DFT results

formula  symmetry  observed  theory  remark  net spin moment [μB/atom]
Mg2Sc3CrS8  R-3m  -  r2SCAN meta-GGA  -  0.00
AlHo₄S₂  Cmcm  -  r²SCAN+rVV10  4f moments left out  0.00
Ca₂SF₂  P3̄m1  -  r2SCAN meta-GGA  -  0.00
LiGe3SbTe5  R3m  -  HSE06+D3  -  0.00
Na₃B₂H₈  R3̄m  -  r²SCAN+rVV10  -  0.00
SbI₃Br₂Cl₆  P1̄  -  r²SCAN+rVV10  -  0.00
AlDy₂S  Cmcm  -  r2SCAN meta-GGA  4f moments left out  0.00
Ba5Sb4  Cmce  -  r2SCAN meta-GGA  -  0.00
YCu  Pm-3m  -  r2SCAN meta-GGA  -  0.00
B₁₀F₁₂  I4₁/a  -  r²SCAN+rVV10  -  0.00
InAlB₂O₆  R3̄  -  r2SCAN meta-GGA  -  0.00
Hf7SiO16  P1  -  HSE06 hybrid DFT  -  0.00
ScLiSe₂  R3̄m  -  r2SCAN meta-GGA  -  0.00
Mn₄LaSi₂  Cmmm  -  r2SCAN meta-GGA  -  0.00
VCdO₃  Pnma  net moment = 0.2 μB/atom (roughly, at 2 K, by SQUID magnetometry, on a polycrystal)  r²SCAN+U  -  0.20
LiGeSbTe₃  P3m1  -  r²SCAN+rVV10  -  0.00